DFT results

trigonal Zr3NbIn2C2 [P3m1]
functional: MACE-MPA-0 (machine-learned potential)
volume: 18 Å³/atom

monoclinic ordered YAuSi0.25Ge0.75 [Cm]
functional: r²SCAN
volume: 21 Å³/atom

cubic HfPo [F-43m]
functional: OFR2
volume: 35 Å³/atom
experiment: HfPo (P63/mmc): volume 23.95 Å³/atom (diffraction)

hexagonal TaN [P6_3/mmc], at p = 1.5 GPa
functional: HSE06
volume: 11 Å³/atom
experiment: TaN (P63/mmc) at ambient pressure: volume 9.89 Å³/atom (diffraction)

monoclinic CuHg2AlSe4 [Cm], -1% uniaxial strain parallel to [001]
functional: r²SCAN
volume: 25 Å³/atom

monoclinic Ag3SbO4 [C2/c]
functional: r²SCAN
volume: 16 Å³/atom

MgZr3As [Pm-3m]
functional: PBEsol
volume: 25 Å³/atom

cubic TaIrCo4 [F-43m], under biaxial strain of -0.75% in the (001) plane
functional: PBEsol
volume: 12 Å³/atom

GdY2Zn6Al6 [Fmmm]
functional: PBEsol
volume: 18 Å³/atom

Sc2Ge2Se7 [C2/m]
functional: PBEsol
volume: 26 Å³/atom

Mn5Ga2Ge [I-4m2]
functional: r²SCAN
remark: not the ground state
volume: 14 Å³/atom

Nb2MoRu [Fm-3m]
functional: HSE06
volume: 16 Å³/atom

rhombohedral GdInSe2 [R-3m]
functional: MACE-MPA-0 (machine-learned potential)
volume: 30 Å³/atom

rhombohedral Fe6Co [R-3m]
functional: MEAM (force field)
volume: 12 Å³/atom

monoclinic C2H6Mg [P2_1/c]
functional: rVV10
volume: 9 Å³/atom

monoclinic Sn3PbO8 [Pm], under biaxial strain of -2% in the (001) plane
functional: PBEsol
volume: 12 Å³/atom

orthorhombic Ba2CaAu [Pmmn], under biaxial strain of -0.8% in the (100) plane
functional: PBEsol
volume: 41 Å³/atom

monoclinic HfTi2Zn2Al2 [C2/m]
functional: HSE06
volume: 16 Å³/atom

rhombohedral Tl3WO3F3 [R3], at p = 2 GPa
functional: PBEsol
volume: 17 Å³/atom

orthorhombic AuRhGeS4 [Imma]
functional: WC
volume: 18 Å³/atom

monoclinic Ga2Al6N6AsP [Cm]
functional: MACE-MPA-0 (machine-learned potential)
volume: 13 Å³/atom

trigonal SrPdPO6 [P312]
functional: TM
volume: 12 Å³/atom

rhombohedral BiFeO3 [R3c], +2% biaxial strain in the (11-20) plane
functional: PBEsol
volume: 12 Å³/atom
experiment: unstrained BiFeO3 (R3c): volume 12.46 Å³/atom (298 K, diffraction)

monoclinic C7H5F2NO [P2_1], at p = 2 GPa
functional: rVV10
volume: 9 Å³/atom
experiment: C7H5F2NO (P21) at ambient pressure: volume 10.34 Å³/atom (123 K, diffraction)